First-principles data

Within DFT-LDA, Al2 As5 B2 Ga1 [Imm2] (remark: doubtful: it includes the strain energy of another functional's geometry) is found to have a ΔE_f of -0.09 eV atom⁻¹.
Al3 Cu1 [C2/m] was studied in DFT (PBEsol), where its density of states N(E) averaged over approximately E_F ± 0.2 eV equals 0.349 states/eV per atom, its mean Fermi velocity ⟨v_F⟩ equals 11.00 10⁵ m/s, its free-carrier plasma energy averaged over all directions equals 9.620 eV and its orientationally averaged ρλ figure of merit equals 6.757 10⁻¹⁶ Ω m².
Be1 Ge2 N4 Zn1 [I-4] was studied in r2SCAN meta-GGA, where its V/N equals 10.3 Å³/atom.
Sc2 Zn1 Zr3 [P4/mmm] was studied in BEEF-vdW, where its computed band gap equals 0.00 eV.
Within PET-MAD-S 1.6 (machine-learned potential), Ag2 Cs2 S4 Ti1 [C222] is found to have a lowest optical phonon frequency at Γ (imaginary shown as negative) of 26.18 cm-1.
Within r2SCAN meta-GGA, Al5As3Sb2 [Imm2] (+1% biaxial strain in the (001) plane) is found to have a lowest optical phonon frequency at Γ (imaginary shown as negative) of 64.32 cm-1, a Tr(κ_L)/3 at room temperature of 36.56 W/m·K and an average lattice thermal conductivity of the isotopically pure crystal at room temperature of 37.26 W/m·K.
Within HSE06+D3, Br2 I1 In1 [Cm] is found to have a V/N of 36.0 Å³/atom.
Within r2SCAN meta-GGA, In2 Ni1 [Fm-3m] ((001) in-plane biaxial strain of +2%) is found to have a V/N of 20.0 Å³/atom.
In2GaF5 [I4mm] (-1% uniaxial strain along [110]) was studied in r²SCAN+rVV10, where its computed direct band gap equals 2.897 eV.
half-Heusler HfPtGe (uniaxial [001] strain of +3.6%, laterally clamped) was studied in DFT (PBEsol), where its E_strained − E_unstrained equals 15.94 meV per atom and its uniaxial stress (+ tensile, − compressive) equals 7.411 GPa.
Ir2 Mn1 Ta1 [P4/mmm] was studied in PET-OMat-S (machine-learned potential), where its V/N equals 14.7 Å³/atom.
Within PBEsol+DMFT, N4 Ru2 Ta1 Zr1 [P2/m] is found to have a largest local d moment surviving at long times in the paramagnet of 0.129 μB, a maximum instantaneous local moment of a d shell of 1.342 μB and a quasiparticle mass renormalisation of 1.083.
Within OFR2, Pd3 S3 Se2 W1 [Cm] is found to have a V/N of 18.7 Å³/atom.
Mo8NbW [P-1] was studied in r2SCAN meta-GGA, where its ρ_calc equals 10.93 g/cc, its mean nearest-neighbour distance equals 2.725 angstrom, its lattice constant a equals 5.245 angstrom, its lattice parameter b equals 5.246 angstrom, its unit cell dimension c equals 6.339 angstrom and its mean distance between the niobium site and the 8 closest atoms equals 2.754 angstrom.
NaCl-type RbI was studied in DFT-LDA, where its V/N equals 44.9 Å³/atom. Experiment gives RbI (Fm-3m) a volume of 49.21 Å³/atom (diffraction).
Ba3 O9 Ti1 Zr2 [P-3m1] was studied in vdW-DF3-opt2, where its computed band gap equals 2.54 eV.